Calculated properties

With HSE06+BSE, we obtain for monoclinic C3H9IPb in P21/m, #11 a binding energy Eb of the lowest-energy direct exciton of 0.873 eV, a photon energy of the first optically allowed exciton resonance of 3.175 eV and an index of refraction at 589 nm (excitons included) of 2.303.
Calculations on Na2Hg2CaBi2 in R-3m (-2% biaxial strain in the (0001) plane) with GGA-PBEsol yield an atomic volume of 29 A^3/atom.
Calculations on V in Im-3m (+1.5% uniaxial strain along [111]) with MEAM (force field) yield an atomic volume of 14 A^3/atom. As measured, unstrained V (Im-3m) has a volume of 13.94 Å³/atom (diffraction).
With N12, we obtain for tetragonal TaW7 in P4/mmm, #123 (+1% biaxial strain parallel to (100)) an atomic volume of 16 A^3/atom.
With TM, we obtain for trigonal BiSc5Se6Te3 in P3m1, #156 a directionally averaged hole effective mass (harmonic mean) of 0.348 m0.
With GW (G0W0@LDA), we obtain for rock-salt NaF in Fm-3m (+1.6% biaxial strain in the (001) plane, other dimensions held) a calculated lowest direct band-gap energy E_dir of 10.89 eV. In experiments on unstrained NaF (Fm-3m), the band gap is 11.5 eV (approximate).
Calculations on triclinic C4H5N3Se in P-1, #2 with HSE06+D3(BJ) yield an atomic volume of 11 A^3/atom.
Calculations on MnCo2Pt9 in P4/mmm with PET-OMat-S (machine-learned potential) yield a lowest zone-centre optic mode frequency (negative when imaginary) of 57.47 1/cm.
With rev-vdW-DF2, we obtain for trigonal In3GaN3Sb in P3m1, #156 an atomic volume of 19 A^3/atom.
Calculations on rhombohedral CdTe (cadmium telluride) in R-3m, #166 with PBEsol+D3 yield a directionally averaged hole effective mass (harmonic mean) of 0.404 m0. Experimentally, CdTe (F-43m) has a hole mass of 0.72 mₑ (of the heavy hole).
Calculations on tetragonal Re4Fe2PtNi3 in P4mm, #99 (keeping the Mn4Fe2PtNi3 lattice) with r²SCAN yield a calculated bandgap of 0.0 eV.
With PET-OMAD-S (machine-learned potential), we obtain for orthorhombic Al4N2AsSb in Pmm2, #25 (+1% biaxial strain parallel to (100)) (remark: doubtful: it relaxed to a cell whose proportions differ from the given one's by over 8%) an atomic volume of 17 A^3/atom.
With r2SCAN+rVV10, we obtain for triclinic Pb5GeO8 in P-1, #2 (+2% (001) biaxial strain, out-of-plane dimension fixed) an E(ε) − E(0) of 5.869 meV per atom and a half-trace of the in-plane stress tensor (compression negative) of 3.201 GPa.
Calculations on hexagonal YNiIn in P-62m, #189 (+3% (10-10) biaxial strain, out-of-plane dimension fixed) with r²SCAN (remark: doubtful) yield an E(ε) − E(0) of 20.81 meV per atom.
Calculations on tetragonal Cd3PbS3Se in P4/mmm, #123 (keeping the Cd3HgS3Se lattice) with r²SCAN yield a mean nearest-neighbour (NN) spacing of 2.754 Å and an average distance from the Pb site to its 6 nearest neighbors of 2.771 Å.
Calculations on tetragonal Y2SiWO8 in I-4, #82 with r²SCAN yield a formation energy per atom of -3.3 eV per atom.
With LDA, we obtain for In2Te in Cmcm (at 4 GPa) a DOS within ~0.2 eV of EF of 0.422 states/eV per atom.
With HSE, we obtain for ilmenite nickel titanate in R-3, #148 (R-3 ordering, 25% unlike pairs) a calculated bandgap of 3.9 eV.
With GGA-PBEsol, we obtain for tetragonal MgGeO3 (magnesium metagermanate) in P4mm, #99 an electron band mass of 0.24 m0.
Calculations on monoclinic La2Si2O7 (lanthanum disilicate) in P21, #4 with r2SCAN+D3(BJ) yield an atomic volume of 11 A^3/atom. Measurements on La2Si2O7 (P-1) find a volume of 13.17 Å³/atom (diffraction).
Calculations on trigonal HfP2O6F2 in P-3m1, #164 with mBEEF yield an electron band mass of 0.99 m0.
Calculations on Ga5AlAs2Sb4 in C2 (on the lattice of Ga5AlP2Sb4) with LDA yield a calculated bandgap of 0.4 eV.
Calculations on monoclinic Ag2VPO6 in C2/m, #12 (-1% biaxial strain parallel to (100)) with HSE yield a calculated lowest direct band-gap energy E_dir of 3.457 eV, an E(ε) − E(0) of 1.889 meV per atom and a half-trace of the in-plane stress tensor (compression negative) of -1.936 GPa.
Calculations on Na3TaF8 in C2/c (at 2 GPa) with LDA yield a calculated bandgap of 5.0 eV.